- Ca3PBr3 (space group Pm-3m), -0.5% uniaxial strain along [001]: HSEsol theoretical band gap 2.47 eV
- Lu3TeS2 (space group P-3m1), on the lattice of La3TeS2: LDA theoretical band gap 0.00 eV
- Hg₄SSe₃ (space group Pmmm): r2SCAN theoretical band gap 0.00 eV
- Cd₄SSe₃ (space group R3m): GW (G₀W₀@HSE06) theoretical band gap 1.77 eV
- Bi2Ge2O7 (space group C2/m), at 12 GPa: evGW0@PBEsol theoretical band gap 3.66 eV
- AlScN₂ (space group C2/m): rVV10 theoretical band gap 0.80 eV
- Pd₃Ca₂ (space group Immm): HSE06 theoretical band gap 0.00 eV
- InGa₅PBi₅ (space group Pmm2): LDA theoretical band gap 0.00 eV
- AlInLi₂Se₄ (space group I-4): DD-RSH-CAM theoretical band gap 3.83 eV
- Zn₂AuMgSe₄ (space group I-42m), under biaxial strain of +2.4% in the (001) plane: HSE06 theoretical band gap 0.00 eV
- SrTa2S5O (space group Cm), +1% uniaxial strain along [001]: HSE06 theoretical band gap 2.10 eV
- 1T-HfSe₂, biaxially strained by +1.5% in the (0001) plane, cell otherwise fixed: r2SCAN+D3(BJ) theoretical band gap 0.91 eV; vs experimental value: unstrained HfSe2 (CdI2-type layered hexagonal, P-3m1): band gap 1.22 eV (single crystal, 300 K, optical absorption)
- In₂ZnAl₃ (space group P4/mmm): HSE06 theoretical band gap 0.00 eV
- AuKCsP (space group Ama2), in the RbKAuP lattice: BEEF-vdW theoretical band gap 1.20 eV
- AgLiZr₄ (space group P4/mmm): LDA theoretical band gap 0.00 eV
- InS (space group P-6m2): PBEsol+D3 theoretical band gap 0.71 eV; vs experimental value: InS (orthorhombic, Pnnm): band gap 1.9 eV
- La₄S₂TeSeH₄ (space group C2/m), biaxially strained by +2.4% in the (001) plane, cell otherwise fixed: optB88-vdW theoretical band gap 2.02 eV
- zinc-blende AlN, -1.5% [111] uniaxial strain: GW (G₀W₀@HSE06) theoretical band gap 5.26 eV; vs experimental value: unstrained AlN (zincblende, F-43m): band gap 5.34 eV
- InRhTiMg (space group F-43m): GW (G₀W₀@r2SCAN) theoretical band gap 0.88 eV
- SnPbSSe (space group R3m): r2SCANh theoretical band gap 0.40 eV
- SnSb₃ (space group Pmm2): WC theoretical band gap 0.00 eV
- Ti8Mo2NiPt (space group I4/mmm): HSE06 theoretical band gap 0.00 eV
- Cs₃OI (space group Pm-3m): r2SCAN theoretical band gap 0.81 eV
- MgZnSe2 (space group P-4m2), 1 + 1 superlattice: HSE06 theoretical band gap 2.92 eV